Calculated properties

InGa(BO3)2(10-14) surface (R-3) (against: GaAs) was studied in HSE06, with the vacuum from r2SCAN+rVV10, where its ionization potential from the HSE06 hybrid functional equals 8.92 eV and its HSE06 electron affinity equals 3.42 eV. WS2 (dopant: Ta, doping density: 10^19/cm³, growth: 900 °C at anion share 0.6) was studied in VASP (PBEsol with hybrid band edges), where its base-10 logarithm of the hole concentration per cm³ equals 17.64 and its thermodynamic supersaturation equals -0.799 eV. Within RPBE, Mg2MnNi2(001) surface (I4/mmm) is found to have a H adsorption energy (RPBE) of 0.01 eV, a RPBE adsorption energy of CO of -0.35 eV and a H adsorption energy minus CO adsorption energy (RPBE) of 0.36 eV. Within our DFT code (r2SCAN), ZnSe co-doped with 10^17.7 cm⁻³ Na and 10^16 cm⁻³ Be and grown at 875 °C with an anion share of 0.9 is found to have a base-10 logarithm of the hole concentration per cm³ of 17.65, an acceptor level measured from the valence-band edge of 0.0820 eV and a thermodynamic supersaturation of -0.320 eV. Within B3LYP-D3(BJ) saddle energies with OrbMol vibrations in transition-state theory and a hole-coating simulation, SnEt3(NEt2), 300 °C is found to have a log₁₀ of the exposure needed for conformal coating of the hole (Pa·s) of 1.57. Within r2SCAN+rVV10, SnRu2Mo4Se8 (P-1) is found to have a volume of 20.5 Å3/atom. Within PBE, ReSi2 (I4/mmm) is found to have a calculated Eg of 0.00 eV. As measured, ReSi2 (phase not stated) has an optical gap of 0.2 eV (298 K, optical reflectivity). Within r2SCAN, B2 ThTe(210) surface is found to have a work function φ of 3.35 eV. BaScCu8 (R3m) (compare: mixture) was studied in RPBE, where its RPBE equilibrium volume equals 19.02 Å3/atom and its E_form (GGA-RPBE) equals -0.050 eV/atom. SrPd5 (P6/mmm) was studied in r2SCAN, where its volume equals 18.6 Å3/atom. Experiment gives it a volume of 18.66 Å³/atom (diffraction). Within VASP (PBEsol), magnesium-doped GaP with a dopant concentration of 10^18 cm⁻³, annealed at 600 °C after growth at 600 °C, an anion share of 0.85 and a hydrogen partial pressure of 10^−4 bar is found to have a base-10 logarithm of the hole concentration per cm³ of 17.91, a solid solubility as log10(atoms/cm³) of 17.79 and a thermodynamic supersaturation of 0.0699 eV. Within r2SCAN+rVV10, the (0001) surface of 3R-MoS2 (R3m) is found to have a specific surface energy of 0.19 J m-2. Within VASP (PBEsol, Makov-Payne), Sr–VO pair (threefold O site) in HfO2 at Δμ(O) = −1 eV (remark: Fermi level 2 eV below the conduction edge) is found to have an E_form of 2.56 eV. Within the learned potential PET-MAD, at its own relaxed structure and not DFT's, LiPaO3 (Cmcm) is found to have a V0 (MLIP-relaxed structure) of 11.46 Å3/atom, a ML-potential energy of formation for structures optimised with the same potential of -3.480 eV/atom and an energy relative to competing phases from a machine-learning potential at its own optimized geometries of -50 meV per atom. Within r2SCAN+rVV10, RaNiPdSi2(001) surface (Pbcm) (no spin) is found to have a specific surface energy of 0.91 J m-2. Within r2SCAN+rVV10, TlPd2S3 (R-3m) is found to have a magnetic moment of 0.00 μ_B/atom.